Simulation summary

We ran AM05 on 1T-VSe2 [P-3m1] (remark: it relaxed far from the starting structure) and found that its cell parameter a is 3.263 Å and its lattice parameter c is 7.388 Å. Experiment gives it a = 3.361, c = 6.101 Å (X-ray diffraction).

We ran DFT (LDA) on europium iron garnet (Eu3Fe5O12) and found that its cell parameter a is 12.122 Å. Experimentally, Eu3Fe5O12 (Ia-3d) has a = 12.498 Å (garnet).

We ran optB88-vdW on D022 TiAl3 and found that its cell parameter a is 3.840 Å and its lattice parameter c is 8.631 Å. As measured, it has a = 3.854, c = 8.584 Å (diffraction).

When tetragonal CsPb2Br5 is calculated with r2SCAN+D3, the cell parameter a is 8.473 Å and the lattice parameter c is 15.141 Å. In the lab, CsPb2Br5 (I4/mcm) shows a = 8.476, c = 15.197 Å (powder XRD).

When orthorhombic TmAu3 [Pmmn, #59] is calculated with r2SCAN0, the cell parameter a is 4.954 Å, the unit cell dimension b is 6.079 Å and the lattice parameter c is 5.047 Å. Measurements on it find a = 5.068, b = 6.03, c = 4.93 Å (diffraction, on the paper's own axes).

We ran DFT-r2SCAN on monoclinic Tl2Hg3Te4 [C2/c, #15] and found that its cell parameter a is 13.016 Å, its unit cell dimension b is 7.446 Å, its lattice parameter c is 14.194 Å and its β is 117.37 degrees.

We ran DFT-r2SCAN on rhombohedral RbTbSe2 [R-3m, #166] and found that its cell parameter a is 4.234 Å and its lattice parameter c is 23.852 Å. Experiment gives it a = 4.22, c = 23.631 Å (153 K, X-ray diffraction).

When tetragonal SrWO4 is calculated with DFT-r2SCAN, the cell parameter a is 5.432 Å and the lattice parameter c is 11.928 Å. In the lab, it shows a = 5.4, c = 11.91 Å (scheelite type).

When NaCl-type ThS is calculated with AM05, the cell parameter a is 5.651 Å. Measurements on it find a = 5.685 Å (X-ray diffraction).

We ran DFT-PBEsol on lillianite Pb3Bi2S6 and found that its cell parameter a is 4.060 Å, its unit cell dimension b is 13.353 Å and its lattice parameter c is 20.535 Å. When it is measured, a = 4.09, b = 13.58, c = 20.51 Å (diffraction, on the paper's own axes).

When monoclinic YCd4O(BO3)3 [Cm, #8] is calculated with optB86b-vdW, the cell parameter a is 7.940 Å, the unit cell dimension b is 15.762 Å, the lattice parameter c is 3.494 Å and the β is 99.73 degrees.

We ran HSE06+D3 on NaInO2 [R-3m] and found that its cell parameter a is 3.206 Å and its lattice parameter c is 16.050 Å. When it is measured, a = 3.235, c = 16.35 Å (CsCl2I type).

We ran r2SCAN-L on chalcostibite CuSbS2 and found that its cell parameter a is 6.098 Å, its unit cell dimension b is 3.800 Å and its lattice parameter c is 14.660 Å. Experimentally, CuSbS2 (Pnma) has a = 6.018, b = 3.796, c = 14.495 Å (diffraction, on the paper's own axes).

We ran DFT-PBEsol on monoclinic Na7Co2O6 [C2/c, #15] and found that its cell parameter a is 14.707 Å, its unit cell dimension b is 5.704 Å, its lattice parameter c is 10.439 Å and its β is 105.27 degrees.

When CdCl2-type NiCl2 [R-3m, #166] is calculated with revPBE+D3 (remark: D3 may have made this false), the cell parameter a is 3.449 Å and the lattice parameter c is 16.798 Å. Experiment gives it a = 3.483 Å (CdCl2 type).

When CsCl-type LuPd is calculated with DFT (LDA), the cell parameter a is 3.348 Å. In the lab, it shows a = 3.415 Å (CsCl type).

When perovskite LaInO3 is calculated with optB86b-vdW, the cell parameter a is 5.974 Å, the unit cell dimension b is 8.255 Å and the lattice parameter c is 5.731 Å. Experiment gives it a = 5.92, b = 8.2, c = 5.71 Å (polycrystal, 95% dense, powder X-ray diffraction, on the paper's own axes).

We ran LAK on orthorhombic CsErZnSe3 [Cmcm, #63] and found that its cell parameter a is 4.180 Å, its unit cell dimension b is 16.116 Å and its lattice parameter c is 11.000 Å. Measurements on CsErZnSe3 (Cmcm) find a = 4.117, b = 15.816, c = 10.857 Å (153 K, diffraction, on the paper's own axes).

When rock-salt BaS [Fm-3m, #225] is calculated with rev-vdW-DF2, the cell parameter a is 6.376 Å. In the lab, it shows a = 6.39 Å (rock salt).

We ran optB88-vdW on cubic Tl2Cd2(SO4)3 [P213, #198] and found that its cell parameter a is 10.382 Å. Measurements on it find a = 10.421 Å (295 K, diffraction).

We ran DFT-PBE on HfAu [P4/nmm] and found that its cell parameter a is 3.513 Å and its lattice parameter c is 6.374 Å. In experiments on HfAu (P4/nmm), a = 3.46 Å (TiCu type (B11)).

When Ruddlesden-Popper Sr2TiO4 is calculated with DFT-PBE, the cell parameter a is 3.920 Å and the lattice parameter c is 12.653 Å. When Sr2TiO4 (I4/mmm) is measured, a = 3.884, c = 12.6 Å (K2MgF4 type).

We ran vdW-DF-cx on α-Mn2SiO4 and found that its cell parameter a is 10.473 Å, its unit cell dimension b is 6.240 Å and its lattice parameter c is 4.897 Å. Experiment gives it a = 10.6, b = 6.258, c = 4.903 Å (diffraction, on the paper's own axes).

We ran RPBE on orthorhombic Sr2SnSe5 [P21212, #18] and found that its cell parameter a is 12.385 Å, its unit cell dimension b is 17.167 Å and its lattice parameter c is 8.930 Å. In the lab, it shows a = 12.057, b = 16.583, c = 8.639 Å (293 K, diffraction, on the paper's own axes).

We ran revTPSS on α-As2Te3 and found that its cell parameter a is 14.545 Å, its unit cell dimension b is 4.008 Å, its lattice parameter c is 9.832 Å and its β is 94.18 degrees. In the lab, it shows a = 14.4 Å (300 K, on the paper's own axes).

We ran r2SCAN0 on cubic HfRh3 [Pm-3m, #221] and found that its cell parameter a is 3.889 Å. Measurements on it find a = 3.911 Å (Cu3Au type).

We ran revPBE+D3 on Na2SiO3 [Cmc21] and found that its cell parameter a is 10.517 Å, its unit cell dimension b is 6.085 Å and its lattice parameter c is 4.816 Å. In the lab, it shows a = 10.43, b = 6.02, c = 4.81 Å (diffraction, on the paper's own axes).

When cubic SmRh2 [Fd-3m, #227] is calculated with r2SCANh, the cell parameter a is 7.532 Å. Measurements on it find a = 7.537 Å (powder X-ray diffraction at room temperature).

We ran revTPSS on L21 Fe2MnSi and found that its cell parameter a is 5.527 Å. Experiment gives it a = 5.664 Å (L2_1 full Heusler, 300 K, powder XRD).

When FeOCl [Pmmn] is calculated with DFT-r2SCAN, the cell parameter a is 3.326 Å, the unit cell dimension b is 3.736 Å and the lattice parameter c is 8.153 Å. Experiment gives FeOCl (Pmmn) a = 3.79 Å (on the paper's own axes).

When orthorhombic Cs3Cu2I5 [Pnma, #62] is calculated with MS2, the cell parameter a is 10.264 Å, the unit cell dimension b is 11.735 Å and the lattice parameter c is 14.380 Å. When it is measured, a = 10.147, b = 11.675, c = 14.386 Å (diffraction, on the paper's own axes).

When zinc-blende CuBr is calculated with vdW-DF-cx, the cell parameter a is 5.627 Å. When it is measured, a = 5.691 Å (sphalerite, 298 K).